First-principles data

CrMo$_7$N$_8$ in P3m1
functional: PET-OMat-S (machine-learned potential)
lowest zone-centre optic mode frequency (negative when imaginary): -89.39 cm-1

Ho$_2$NiGa$_{10}$ in I4/mmm
functional: DFT-PBE
V/N: 18.7 Å^3/atom

CdI2-type HfS$_2$, -1.5% biaxial strain in the (0001) plane
functional: PBE+D3(BJ)
static k value: 31.2
experiment: unstrained HfS2 (CdI2 type, P-3m1): static permittivity 23.1 (in the basal plane, 298 K, infrared reflectance)

WMoS2Se2, sheet
functional: DFT-PBE
ionization energy: 5.45 eV

CsBa2AsBr2 in #187, -0.75% (0001) biaxial strain
functional: DFT-PBEsol
calculated E$_{gap}$: 1.03 eV

ordered Ge$_{0.5}$Si$_{0.5}$O$_2$ in Imm2, at 7.5 GPa
functional: DFT-HSE06
calculated E$_{gap}$: 6.19 eV

LiO$_4$I in I4$_1$/a
functional: DFT-PBE
remark: doubtful
V/N: 14.9 Å^3/atom
experiment: LiO4I (P21/c): volume 14.40 Å³/atom (diffraction)

In$_4$PN$_3$ in P-43m
functional: MACE-MPA-0 (machine-learned potential)
arithmetic mean of the Voigt and Reuss shear moduli: 37.30 GPa
Young's modulus (Voigt–Reuss–Hill average): 100.3 GPa
c$_{11}$: 138.0 GPa
c$_{12}$: 92.75 GPa
c$_{44}$: 52.13 GPa
ν (Hill average): 0.345

Sn4S5Se3 in Cm, +1.6% uniaxial strain along [100]
functional: DFT-PBEsol
elastic strain energy: 1.169 meV atom⁻¹
uniaxial stress σ (positive in tension): 0.993 GPa

NbW$_3$CrN$_5$ in P3m1
functional: PW91
total magnetic moment per atom: 0.05 Bohr magnetons per atom

half-Heusler YNiBi, -1.5% biaxial strain in the (001) plane
functional: LDA (VWN)
calculated direct gap E$_g$,dir: 0.814 eV

α-CuInSe$_2$, +1.6% biaxial strain in the (100) plane
functional: DFT-PBEsol
calculated E$_{gap}$: 0.00 eV
experiment: unstrained CuInSe2 (chalcopyrite, I-42d): band gap 1.0 eV (direct)

HfNbTi2O8 in Pm
functional: DFT-PBEsol
remark: doubtful: it includes the strain energy of another functional's geometry
E$_f$: -3.09 eV per atom

KBiO$_2$ in P4mm
functional: revPBE+D3(BJ)
lowest zone-centre optic mode frequency (negative when imaginary): 145.3 cm-1

Ga2Al2PAs3 in P-4m2, +1% biaxial strain in the (001) plane, other dimensions held
functional: DFT-PBEsol
lowest zone-centre optic mode frequency (negative when imaginary): 70.61 cm-1

GdCo$_4$C in P6/mmm
functional: PBE+U
V/N: 12.2 Å^3/atom

Mg$_3$Cu$_5$O$_8$ in Pm
functional: DFT-PBEsol
density of states within about 0.4 eV of the Fermi energy: 0.799 states/eV per atom

L11 PtCu in R-3m, +2% uniaxial strain along [0001]
functional: DFT-PBE
V/N: 14.2 Å^3/atom

HfGeW2O10 in #25, -1% (001) biaxial strain
functional: DFT-PBEsol
a-axis length: 3.697 angstrom
b lattice parameter: 7.300 angstrom
lattice constant c: 6.407 angstrom
crystallographic density D$_x$: 7.480 g/cm3
mean NN distance: 1.843 angstrom
smallest first-neighbour distance of germanium: 1.778 angstrom

Y$_3$TlZnP$_4$ in P-43m, at 3 GPa
functional: PET-OMAD-S (machine-learned potential)
V/N: 27.1 Å^3/atom

Ru3PtRh2 in P3m1, -1% biaxial strain in the (0001) plane
functional: DFT (LDA)
remark: doubtful
elastic strain energy: 5.740 meV atom⁻¹

NaCl-type LaS
functional: PET-OMat-S (machine-learned potential)
remark: without LO-TO splitting
ω$_{max}$(Γ): 251 cm-1

TiReGe in P-62m
functional: SevenNet-0 (machine-learned potential)
c$_{44}$: 41.75 GPa
ν (Hill average): 0.412
polycrystalline longitudinal elastic wave velocity v$_l$: 4.664 km/s
polycrystalline shear wave velocity: 1.806 km/s
Debye temperature from elastic constants: 246.9 K

zinc-blende BP
functional: DFT-PBEsol
static k value: 9.4
experiment: static permittivity 11 (cubic, 298 K)

Ge3Si in P63mc
functional: Tersoff (force field)
remark: without LO-TO splitting
ω$_{max}$(Γ): 427 cm-1

MoTaTe$_4$ in P-6m2
functional: DFT-PBE
electronic DOS g(E$_F$): 0.567 states/eV per atom

TiS$_2$, two-dimensional crystal
functional: PET-OMAD-S (machine-learned potential)
average in-plane Young's modulus Y$_{2D}$: 69.50 N/m

Ta3Nb5N8 in Pm, at 16 GPa
functional: DFT-PBEsol
a-axis length: 5.041 angstrom
b lattice parameter: 5.452 angstrom
lattice constant c: 5.829 angstrom
crystallographic density D$_x$: 11.60 g/cm3
mean NN distance: 2.156 angstrom
smallest first-neighbour distance of nitrogen: 2.150 angstrom

Pb$_2$NbSnO$_6$ in P4/mmm
functional: DFT-PBE
lowest zone-centre optic mode frequency (negative when imaginary): -118.9 cm-1

ordered GeS$_{0.5}$Se$_{0.5}$, two-dimensional crystal
functional: WC
ionization energy: 4.55 eV

Hf2Ta2NbC5 in R-3m
functional: SevenNet-l3i5 (machine-learned potential)
B$_0$: 280 GPa

InAlP2 in P-4m2, +1.6% uniaxial strain along [001]
functional: DFT-PBEsol
remark: without LO-TO splitting
ω$_{max}$(Γ): 409 cm-1